Computed values

Cs7SbTe2 (P2/m) | HSE | computed VBM–CBM gap 0.92 eV
Lu4HfGe3O14 (R-3m) | HSE | computed VBM–CBM gap 5.20 eV
Pr6Dy9H4O15F11 (Cm) | r²SCAN (remark: 4f levels left out) | computed VBM–CBM gap 4.48 eV
PdGeTeO6 (P312) | HSE | computed VBM–CBM gap 3.38 eV
intermetallic ScZrRuCu (P4/nmm) | r²SCAN | computed VBM–CBM gap 0.00 eV
sodium gold hafnium oxide Na5Au3Hf4O12 (P-62m) | HSE | computed VBM–CBM gap 3.19 eV
yttrium scandium carbide YSc3C3 (R3c) | TASK | computed VBM–CBM gap 0.96 eV
barium hafnium oxide Ba2HfO4 (I4/mmm) | TASK | computed VBM–CBM gap 4.79 eV
lithium beryllium sulfide Li2BeS2 (Ibam) | HSE | computed VBM–CBM gap 5.03 eV
Ba3Ge5Si (P31m) | r2SCAN+rVV10 | computed VBM–CBM gap 0.00 eV
Mg2P2Se6 (R-3) | HSE | computed VBM–CBM gap 3.06 eV
NaLi2SrCaPN4 (P21) | HSE | computed VBM–CBM gap 3.51 eV
Sr3SiO (P63/m), no spin | HSE | computed VBM–CBM gap 1.55 eV; vs measured: Sr3SiO (Pnma): band gap 0.84 eV (powder, diffuse reflectance)
cesium platinum silicide CsPt2Si2 (I4/mmm) | r²SCAN | computed VBM–CBM gap 0.00 eV
Na2ZnTiSe4 (I-42m) | HSE | computed VBM–CBM gap 2.46 eV
AgScHf2S6 (P-31m) | r2SCAN+rVV10 | computed VBM–CBM gap 1.49 eV